Calculations on spessartine (Mn₃Al₂Si₃O₁₂) with DFT-LDA yield a formation energy of -2.64 eV/atom. Experimentally, it has a formation enthalpy of -5693.6 kJ/mol, or -2.9505 eV/atom (spessartine, 298 K). With rev-vdW-DF2, we obtain for claudetite (diarsenic trioxide) (space group No. 14) a formation energy of -1.27 eV/atom. As measured, it has a formation enthalpy of -1309.6 kJ/mol for As4O6 (monoclinic, 298 K). Calculations on Ba₂YInSe₅ (space group No. 36) with LAK yield a formation energy of -1.88 eV/atom. Calculations on K2CuNbS4 (space group Fddd) with PBE0 yield a formation energy of -1.20 eV/atom. Calculations on monoclinic nickel diphosphide with r²SCAN0 yield a formation energy of -0.48 eV/atom. As measured, it has a formation enthalpy of -0.578 eV/atom (298 K). With r²SCAN, we obtain for iseite (Mn₂Mo₃O₈) a formation energy of -2.09 eV/atom. Calculations on Tl₄Ta₂S₁₁ (space group No. 2) with GGA-PBE yield a formation energy of -0.58 eV/atom. With HSEsol, we obtain for trinickel tetrasulfide (Ni₃S₄) (space group No. 227) a formation energy of -0.53 eV/atom. Measurements on Ni3S4 (Fd-3m) find a formation enthalpy of -301.2 kJ/mol (298 K). With BLYP, we obtain for tetragonal BiOCl (space group P4/nmm) (remark: it relaxed far from the starting structure) a formation energy of -1.23 eV/atom. Experiment gives BiOCl (P4/nmm) a formation enthalpy of -366.9 kJ/mol (tetragonal, 298 K). Calculations on CaF2 (space group Fm-3m) with r²SCAN0 yield a formation energy of -4.33 eV/atom. In experiments on CaF2 (Fm-3m), the formation enthalpy is -1228 kJ/mol (fluorite, 298.15 K). With HSE06+D3, we obtain for gadolinium lithium fluoride (LiGdF₄) (space group No. 88) a formation energy of -3.91 eV/atom. With vdW-DF3-opt2, we obtain for alpha-bismuth triselenide a formation energy of -0.38 eV/atom. As measured, it has a formation enthalpy of -140.2 kJ/mol. With vdW-DF3-opt2, we obtain for KYbSiS₄ (space group No. 4) a formation energy of -1.33 eV/atom. Calculations on langasite-type STGS with GGA-PBEsol yield a formation energy of -2.74 eV/atom. With r²SCAN, we obtain for phenakite-type dilithium molybdate a formation energy of -2.33 eV/atom. Experimentally, it has a formation enthalpy of -1520 kJ/mol (298.15 K, National Bureau of Standards evaluation of thermochemical measurements). Calculations on rock-salt thorium monosulfide with PET-OMat (a learned potential that was trained on PBE), at its own relaxed structure and not DFT's yield a formation energy of -1.84 eV/atom. Experimentally, ThS (Fm-3m) has a formation enthalpy of -395.4 kJ/mol (298.15 K).